| Crystal | Symmetry | System | Theory | Remark | Result | experimental value |
|---|---|---|---|---|---|---|
| rhombohedral LaAgO3 | R-3c | R-3c before relaxation | PBEsol | - | ΔH_f -1.8 eV per atom | - |
| trigonal RuCoNiSi6 | P3m1 | (0001) plane strained biaxially by +1.5%, remaining dimensions unchanged | LDA | - | mean distance to the closest neighbouring atom 2.321 Å; shortest Ru–neighbor distance in the first coordination shell 2.381 Å; distance from Ru to its farthest first-shell neighbor 2.486 Å | - |
| hexagonal YRu3Si2 | P6/mmm | -1.5% equibiaxial strain in (11-20) | MACE-MPA-0 (machine-learned potential) | - | E_strain 6.183 meV atom⁻¹; direction-averaged in-plane stress σ_ip (positive for tension) -4.106 GPa | - |
| WMoSi4 | P2 | +0.5% biaxial strain in the (100) plane | PBEsol | - | distance from W to its farthest first-shell neighbor 2.664 Å; lattice strain perpendicular to the (100) planes -0.244 % | - |
| cubic Cs2TlGaF6 | Fm-3m | - | PBE+D3(BJ) | - | G_Hill 13.57 GPa; Young's modulus (Voigt–Reuss–Hill average) 36.26 GPa; stiffness matrix element C11 67.71 GPa; stiffness matrix element C12 21.42 GPa; stiffness matrix element C44 9.35 GPa | - |
| trigonal GeSi7C8 | P3m1 | - | PBE | - | electron effective mass m* 0.36 m0 | - |
| rhombohedral Hf2NbCr2N5 | R3m | -3% equibiaxial strain in (0001) | MACE-MPA-0 (machine-learned potential) | - | mean atomic volume 10 Å³ per atom | - |
| orthorhombic SnSi3 | Pmma | uniaxially strained by +3% along [010] | GFN1-xTB (tight binding) | - | E_strain 5.828 meV atom⁻¹; stress along the uniaxial loading direction (positive for tension) 2.458 GPa | - |
| orthorhombic ScVSi2 | Pmn2_1 | +2% equibiaxial strain in (001) | PET-MAD-S 1.6 (machine-learned potential) | - | E_strain 10.18 meV atom⁻¹; direction-averaged in-plane stress σ_ip (positive for tension) 5.138 GPa | - |
| monoclinic Ga4N2PAs | Pm | +1.6% equibiaxial strain in (010) | PET-OMat-S (machine-learned potential) | - | E_strain 4.643 meV atom⁻¹; direction-averaged in-plane stress σ_ip (positive for tension) 2.664 GPa | - |
| rhombohedral ScInN2 | R-3m | uniaxially strained by +1.5% along [1-100] | PBEsol | - | theoretical band gap 1.8 eV | - |
| tetragonal CaZnHf2O6 | P4/mmm | - | PBE | - | ΔH_f -2.7 eV per atom | - |
| orthorhombic SnSiO4 | C222_1 | - | PBE | - | mean atomic volume 17 Å³ per atom | - |
| orthorhombic SiGe3O8 | Immm | -3% equibiaxial strain in (001) | HSE06@PBE | - | theoretical minimum direct band gap 4.597 eV | - |
| rhombohedral Sc2O3 | R-3c | - | HSE06 | - | theoretical band gap 6.1 eV | Sc2O3 (cubic, Ia-3): band gap 6.0 eV |
| BiMn2ScO6 | R3 | - | PBE | - | mean atomic volume 12 Å³ per atom | - |
| cubic HfSi | Pm-3m | - | r²SCAN | - | DOS(E_F) 1.188 states/eV per atom | - |
| trigonal MgZnO2 | P3m1 | -1% equibiaxial strain in (0001) | PBE+D3 | - | theoretical minimum direct band gap 1.796 eV | MgZnO2 (alloy, P63mc): band gap 4.5 eV (film) |
| cubic TiO2 | Fd-3m | - | HSEsol | - | theoretical minimum direct band gap 4.855 eV | TiO2 (anatase, I41/amd): smallest direct gap 3.5 eV |
| BaSrZr2O6 | Pmm2 | +0.75% biaxial strain in the (001) plane | r²SCAN | - | E_strain 1.803 meV atom⁻¹; direction-averaged in-plane stress σ_ip (positive for tension) 2.610 GPa | - |
| orthorhombic CaMgF4 | Cmmm | uniaxially strained by +2.4% along [100] | GW (G0W0 from PBE) | - | theoretical minimum direct band gap 10.48 eV | - |
| monoclinic Cd2SiMoO7 | Cm | uniaxially strained by -2% along [010] | PBEsol | - | mean atomic volume 14 Å³ per atom | - |
| In3GaO6 | R3 | - | RPBE | doubtful: it includes the strain energy of another functional's geometry | ΔH_f -1.5 eV per atom | - |
| orthorhombic TiW5 | Cmmm | - | SevenNet-l3i5 (machine-learned potential) | - | ΔH_f -0.1 eV per atom | - |